{"formula": "ScAl5N6", "sg": "P31m", "xc": "optB86b-vdW", "remark": "doubtful: it includes the strain energy of another functional's geometry", "heat of formation [eV atom⁻¹]": -1.62}
{"formula": "sodium silver thallium sulfide Na2AgTl3S6", "sg": "C2/m", "xc": "PET-MAD-S 1.6 (machine-learned potential)", "heat of formation [eV atom⁻¹]": -0.55}
{"formula": "cobalt(II) selenide", "sg": "R-3m", "measured": "CoSe (P63/mmc): formation enthalpy -14.6 kcal/mol (298 K)", "xc": "rVV10", "heat of formation [eV atom⁻¹]": -0.15}
{"formula": "intermetallic YCo2Ni2Sn6", "sg": "Fmm2", "xc": "MS-PBEl", "remark": "doubtful: it includes the strain energy of another functional's geometry", "heat of formation [eV atom⁻¹]": -0.31}
{"formula": "barium calcium ruthenium oxide BaCaRu2O6", "sg": "Pmn2_1", "xc": "r2SCAN", "remark": "doubtful: it includes the strain energy of another functional's geometry", "heat of formation [eV atom⁻¹]": -1.97}
{"formula": "Zr3Mn3Ir3SiGe2", "sg": "Imm2", "xc": "r2SCAN", "heat of formation [eV atom⁻¹]": -0.42}
{"formula": "intermetallic BaPt", "sg": "P6_3/mmc", "xc": "SCAN+rVV10", "heat of formation [eV atom⁻¹]": -0.93}
{"formula": "intermetallic MgGa2", "sg": "P6_3/mmc", "measured": "MgGa2 (phase not stated): formation enthalpy -27.72 kJ/mol (derived from measured fusion and liquid mixing enthalpies, fusion and mixing calorimetry)", "xc": "r²SCAN+SOC", "heat of formation [eV atom⁻¹]": -0.15}
{"formula": "hafnium nickel germanide Hf3NiGe2", "sg": "Pnma", "xc": "MACE-MPA-0 (machine-learned potential)", "heat of formation [eV atom⁻¹]": -0.67}
{"formula": "barium cobalt fluoride BaCoF6", "sg": "R-3m", "xc": "r2SCAN", "heat of formation [eV atom⁻¹]": -2.81}
{"formula": "rubidium potassium fluoride Rb4KF5", "sg": "I4/m", "xc": "SevenNet-0 (machine-learned potential)", "heat of formation [eV atom⁻¹]": -2.66}
{"formula": "intermetallic Ru6Cu2IrCo6", "sg": "Cm", "xc": "GAM", "remark": "not the ground state; doubtful: it includes the strain energy of another functional's geometry", "heat of formation [eV atom⁻¹]": 0.28}
{"formula": "YScZnIn", "sg": "F-43m", "xc": "PET-OMat-S (machine-learned potential)", "heat of formation [eV atom⁻¹]": -0.42}
{"formula": "HfTi2SiO8", "sg": "Cmm2", "xc": "HSE06", "heat of formation [eV atom⁻¹]": -3.10}
{"formula": "titanium mercury bromide Ti2HgBr4", "sg": "C2/m", "xc": "HSE06", "remark": "doubtful: it includes the strain energy of another functional's geometry", "heat of formation [eV atom⁻¹]": -1.11}
{"formula": "intermetallic Ni2PdAu3Zn6", "sg": "I4mm", "xc": "SevenNet-0 (machine-learned potential)", "heat of formation [eV atom⁻¹]": -0.30}
{"formula": "intermetallic PdAuAgIn", "sg": "I-4m2", "xc": "SevenNet-l3i5 (machine-learned potential)", "heat of formation [eV atom⁻¹]": -0.29}
{"formula": "TaPt2S3Se3", "sg": "Cm", "xc": "HSE06+D3(BJ)", "remark": "doubtful: it includes the strain energy of another functional's geometry", "heat of formation [eV atom⁻¹]": -0.59}
{"formula": "intermetallic RhAl3", "sg": "P6_3/mmc", "xc": "PET-OMAD-S (machine-learned potential)", "heat of formation [eV atom⁻¹]": -0.63}
{"formula": "MoCo3", "sg": "Pmmn", "measured": "MoCo3 (P63/mmc): formation enthalpy -21.2 kJ/mol (298 K, solid-electrolyte emf data)", "xc": "r2SCAN", "heat of formation [eV atom⁻¹]": 0.11}
{"formula": "Ba2CaB2Se6", "sg": "C2/m", "xc": "r2SCAN", "heat of formation [eV atom⁻¹]": -1.37}
{"formula": "monoclinic Cu2SiS3", "xc": "r2SCAN", "heat of formation [eV atom⁻¹]": -0.56}
{"formula": "Y3CBi", "sg": "P4/mbm", "xc": "PBEsol", "heat of formation [eV atom⁻¹]": -0.64}
{"formula": "yttrium iridium rhodium boride Y2Ir4RhB4", "sg": "Fmmm", "xc": "SevenNet-0 (machine-learned potential)", "heat of formation [eV atom⁻¹]": -0.73}